C12H4Cl4S4 (P21/c): theory against experiment

Volume: calculated: PET-OMat-S+D3(BJ) (machine-learned potential) 14.52 Å³/atom; HSE06+D3(BJ) 14.69 Å³/atom; rVV10 14.53 Å³/atom; r²SCAN+D3(BJ)-ATM 14.81 Å³/atom; r²SCAN+D3(BJ) 14.64 Å³/atom; r²SCAN+rVV10 14.44 Å³/atom | measured: 14.94 Å³/atom (123 K, diffraction)